Simulation summary

* RaInGeH (space group P3m1, No. 156): r2SCAN net magnetic moment μ 0.00 μB/atom
* ThSe2 (thorium(IV) selenide) (space group Pnma, No. 62): HSEsol net magnetic moment μ 0.00 μB/atom
* LiScAs2O7 (space group C2, No. 5): r2SCAN net magnetic moment μ 0.00 μB/atom
* silver subfluoride (Ag2F) (space group P-3m1, No. 164): HSE06 net magnetic moment μ 0.00 μB/atom
* CsKCo2O4 (space group P4mm): r²SCAN+U net magnetic moment μ 0.00 μB/atom
* GdPt2 (space group Imma, No. 74): r2SCAN net magnetic moment μ 2.36 μB/atom [lab value: GdPt2 (Fd-3m): net moment = 2.33 μB/atom (roughly, by magnetic measurements)]
* La3O2S2 (space group R-3m): PBE net magnetic moment μ 0.00 μB/atom
* BaNi5As3 (space group Cmcm, No. 63): r2SCAN net magnetic moment μ 0.00 μB/atom
* Cs2NiF5 (space group P4/mmm, No. 123): PBE+U net magnetic moment μ 0.00 μB/atom
* CuB2C8N8 (copper(II) tetracyanidoborate) (space group C2/m, No. 12): r²SCAN+rVV10 (remark: the magnetic order is undecided) net magnetic moment μ 0.05 μB/atom
* AlHAsO4(OH) (space group Cc, No. 9): r²SCAN+rVV10 net magnetic moment μ 0.00 μB/atom
* KRh2O4 (space group Pm, No. 6): r2SCAN net magnetic moment μ 0.00 μB/atom
* LaRhPH (space group I41md, No. 109): r2SCAN net magnetic moment μ 0.00 μB/atom
* KCu3I4 (space group I222, No. 23): r²SCAN+rVV10 net magnetic moment μ 0.00 μB/atom
* SrCu2FeO4 (space group P42/mmc, No. 131): r²SCAN+U net magnetic moment μ 0.29 μB/atom
* chalcopyrite CuBS2: PBE net magnetic moment μ 0.00 μB/atom
* GaCrVO4 (space group Imma, No. 74): PBE+U net magnetic moment μ 0.00 μB/atom
* KMnInS3 (space group R3m, No. 160): r2SCAN net magnetic moment μ 0.00 μB/atom
* Rb3(OH)3·2H2O (space group Cm): r²SCAN+rVV10 net magnetic moment μ 0.00 μB/atom
* MnPdSi (space group P-62m, No. 189): PBE net magnetic moment μ 1.04 μB/atom
* Rb3ErO3 (space group C2/m, No. 12): r2SCAN (remark: 4f moments left out) net magnetic moment μ 0.00 μB/atom
* ordered LiIn0.5Ga0.5S2 (space group I-4, No. 82): HSEsol net magnetic moment μ 0.00 μB/atom
* PdAu3Bi2 (space group R-3m, No. 166): PBE net magnetic moment μ 0.00 μB/atom
* TlCa2TaO6 (space group P21/c, No. 14): r²SCAN+rVV10 net magnetic moment μ 0.00 μB/atom